Simulation summary

CaNbB4 (P6/mmm) | DFT (PBEsol) | volume: 10 Å³ per atom
PdBi2 (Fm-3m) | isotropic Eliashberg theory in PBEsol | superconducting temperature by isotropic Eliashberg theory: 0.0 K [measured: PdBi2 (phase not stated): superconducting temperature 1.7 K (lower-Tc of two crystal structures)]
rock salt BaSe | r2SCAN+rVV10 | volume: 36 Å³ per atom [measured: volume 35.94 Å³/atom (diffraction)]
SrTa2S4 (Pmm2), temperature: 300 | Boltzmann equation in PET-MAD (on a structure that the potential relaxed and DFT didn't) | mean lattice thermal conductivity at 300 K by the Boltzmann equation in a learned potential: 7.00 W/(m K) | lattice thermal conductivity in its best direction at 300 K by the Boltzmann equation in a learned potential: 10.10 W/(m K) | lattice thermal conductivity in its worst direction at 300 K by the Boltzmann equation in a learned potential: 3.70 W/(m K) | ratio of the best direction's lattice thermal conductivity to the worst's at 300 K by the Boltzmann equation in a learned potential: 2.77 | mean lattice thermal conductivity with one isotope of each element at 300 K by the Boltzmann equation in a learned potential: 7.10 W/(m K) | mean width of the phonons, as a share of their frequency, at 300 K by the Boltzmann equation in a learned potential: 0.9 %
ZrRu2C (R-3m) | DFT (r2SCAN) | density: 9.03 g/cm³ | cohesive energy: 5.85 eV/atom | states at Fermi level: 0.541 per eV per atom
LaPtSb (F-43m) | DFT (r2SCAN) | electronic permittivity: 20.25 | lowest optical vibration at Γ: 79 cm⁻¹ | highest vibration at Γ, with the longitudinal shift: 154 cm⁻¹
BaCaAs2O7 (P-1) | DFT (r2SCAN) | computed least direct gap: 4.66 eV
NaOsCl6 (R-3) | DFT (LDA) | depth of absorption at 30.4 nm by TDDFT: 90.6 nm | depth of absorption at 58.4 nm by TDDFT: 9.9 nm | reflectance at 30.4 nm by TDDFT: 0.31 % | reflectance at 58.4 nm by TDDFT: 10.1 % | depth of absorption at 30.4 nm over that at 58.4 nm: 9.2